1. Li5O5Sb in C2/m: DFT-r2SCAN mean atomic volume 10 Å³/atom [experiment: volume = 9.64 Å³/atom (diffraction)]
2. CoCrO3 in R3c: DFT-r2SCAN mean atomic volume 9 Å³/atom
3. scandium oxyiodide in C2/m: r2SCAN+rVV10 mean atomic volume 22 Å³/atom
4. Al6As4O15 in P-1: HSEsol mean atomic volume 13 Å³/atom
5. AlAs2NaSi3 in R3m: DFT-r2SCAN mean atomic volume 22 Å³/atom
6. C2ReTi in P6_3/mmc: DFT-PBEsol mean atomic volume 10 Å³/atom
7. calcium hafnate in Cmcm: DFT-r2SCAN mean atomic volume 12 Å³/atom
8. Cs4GaAlBi4 in P21/m: DFT-r2SCAN mean atomic volume 46 Å³/atom
9. NaZn9Ga2 in I41/amd: DFT-r2SCAN mean atomic volume 16 Å³/atom
10. B5CMg3 in Amm2: DFT-r2SCAN mean atomic volume 9 Å³/atom
11. HfO50W24 in P3: DFT-r2SCAN mean atomic volume 11 Å³/atom
12. Cu5Te4 in P4mm: DFT-r2SCAN mean atomic volume 22 Å³/atom
13. Al7Be in Fm-3m: DFT-r2SCAN mean atomic volume 15 Å³/atom
14. Fe4CoNi in P-3m1: DFT-r2SCAN mean atomic volume 12 Å³/atom
15. GeMoO4 in Cmmm: r2SCAN+U mean atomic volume 10 Å³/atom
16. Co2FeSi6 in Cmcm: DFT-r2SCAN mean atomic volume 13 Å³/atom
17. Ag2MgS4Sn in I-4: r2SCAN+rVV10 mean atomic volume 24 Å³/atom
18. CoGaGe4Re2 in P-4n2: DFT-r2SCAN mean atomic volume 15 Å³/atom
19. Li3BaYMg2Sb4 in P21/m: DFT-r2SCAN mean atomic volume 27 Å³/atom
20. PbSr2 in Pnma: DFT-r2SCAN mean atomic volume 39 Å³/atom [experiment: volume = 38.47 Å³/atom (diffraction)]
21. BeMgSb4 in F222: r2SCAN+rVV10 mean atomic volume 27 Å³/atom
22. C3MoZr2 in P6_3/mmc: DFT-r2SCAN mean atomic volume 12 Å³/atom
23. Ni6O8Si in Fm-3m: DFT-HSE06 mean atomic volume 9 Å³/atom
24. PtRhSb in Pnma: r2SCAN+rVV10 mean atomic volume 17 Å³/atom